First-principles data

| Formula | Symmetry | System | Method | Result | expt. |
|---|---|---|---|---|---|
| Cd₄P₂I₃ | Pbca | - | r2SCAN+rVV10 | lattice constant a 12.620 Å; lattice constant b 12.927 Å; lattice constant c 12.706 Å | a = 12.654, b = 12.89, c = 12.725 Å (diffraction, on the paper's own axes) |
| PrRu4P12 | Im-3 | - | optB88-vdW | bulk modulus 157 GPa | bulk modulus 207 GPa (filled skutterudite) |
| langbeinite thallium cadmium sulfate | - | - | BLYP | calculated band gap 3.68 eV | - |
| thio-LISICON Li₄GeS₄ | - | - | r2SCAN | lattice constant a 14.056 Å; lattice constant b 7.744 Å; lattice constant c 6.172 Å | a = 14.034, b = 7.755, c = 6.15 Å (diffraction, on the paper's own axes) |
| rhombohedral bismuth(III) telluride | - | geometry: r2SCAN-rVV10 | AFQMC | cohesive energy 2.76 eV per atom | cohesive energy 2.34 eV per atom (heats of formation) |
| CaTiSiO5 | C2/c | - | PBE0 | calculated least direct gap 5.60 eV | - |
| NaInTe₂ | I4/mcm | - | vdW-DF2 | energy of formation -0.58 eV/atom | - |
| zinc-blende BP | F-43m | - | r2SCAN0 | highest phonon at Γ with LO-TO splitting 857 cm⁻¹; LO phonon at Γ 857 cm⁻¹ | zone-centre LO phonon 103.4 meV, or 834 cm⁻¹ (zincblende, 300 K, Raman) |
| delafossite CuAlO2 | R-3m | - | revPBE+D3 | lattice constant a 2.840 Å; lattice constant c 17.058 Å | a = 2.863, c = 16.979 Å (diffraction) |
| lanthanum copper oxytelluride | P4/nmm | - | HSEsol | calculated band gap 2.14 eV | band gap 2.31 eV (P4/nmm, 298 K, bulk) |
| bismuth zinc oxyborate | Pba2 | using the r²SCAN-relaxed structure | HISS | calculated band gap 4.26 eV | Bi2ZnB2O7 (phase not stated): band gap 3.03 eV |
| Cu3N | Pm-3m | - | PBE | energy of formation 0.29 eV/atom | formation enthalpy 74.4 kJ/mol, or 0.193 eV/atom (D0_9, 298.15 K) |
| aluminum nitride | - | - | r2SCAN+D4 | elastic constant C33 386 GPa; elastic constant C44 124 GPa; elastic constant C66 136 GPa | C33 390 GPa, C44 118 GPa, C66 135 GPa (wurtzite, 300 K, obtained as (C11-C12)/2) |
| double perovskite Ca₂AlTaO₆ | - | - | HSE06+D3 | electronic permittivity 3.81 | - |
| CdCl2-type nickel(II) chloride | - | - | PBE0 | static permittivity 4.7 | - |
| tetragonal barium tungstate | - | - | HSE06 | calculated band gap 6.42 eV | - |